Simulation summary

HSEsol predicts that the (100) surface of Cd5S2Se2Te in I-4m2 (8.6 Å film) has a calculated VBM–CBM gap of 1.93 eV.

PBE predicts that indium antimonide (InSb) in Cmcm has a unit-cell edge length a of 6.101 Å, a b-axis length of 6.255 Å and a c lattice constant of 18.45 Å.

PBE predicts that the (110) surface of K3GaP2 in C2/c (14.6 Å film) has an average nearest-neighbor distance ⟨dNN⟩ of 2.717 Å, a z_max − z_min of the slab's atomic positions of 11.76 Å and a minimum interatomic distance of 2.164 Å.

PBE gives HfSnSO3 in Cm a harmonic average of the effective mass of holes over crystal directions of 1.668 m₀.

r2SCAN gives the (11-20) surface plane of indium aluminum zinc oxide (InAlZnO4) in R3m (4.9 Å thick film) an electron affinity of 4.09 eV.

PBEsol gives a neutral Si monovacancy (site 1 of 2) in Ge3Si3N8 in C2 (28-atom cell, chemical potentials of the pure elements) a defect formation enthalpy ΔHf of 10.45 eV.

WC predicts that nickel palladium antimonide (Ni2PdSb4) in C2/m has an atomic volume of 19.8 A^3/atom.

PBE+D3(BJ) gives a neutral S monovacancy (site 1 of 7) in W4S7Se in Pm (24-atom cell, chemical potentials of the pure elements) a defect formation enthalpy ΔHf of 3.53 eV.

PBEsol gives a neutral Ga monovacancy in titanium gallium arsenide (Ti2GaAs3) in P-6m2 (24-atom host supercell) a DOS within ~0.4 eV of EF of 0.473 states/eV per atom.

MACE-MPA-0+D3(BJ) (machine-learned potential) gives B4P3N in P-43m a heat of formation of -0.30 eV atom⁻¹.

HSEsol gives a neutral As-on-P antisite defect in Ga4As3P in P-43m (32-atom host supercell) a calculated largest Eg near the Fermi energy of 1.241 eV and a calculated HOMO-LUMO energy gap ΔEHL of 1.241 eV. Experiment gives Ga4As3P (alloy, F-43m) a band gap of 1.72 eV (film, photoluminescence).

PBE+D3(BJ) gives a neutral Pt-on-Hf antisite defect in HfPtS2Se2 in Pm (24-atom cell, chemical potentials of the pure elements) a defect formation enthalpy ΔHf of 3.38 eV.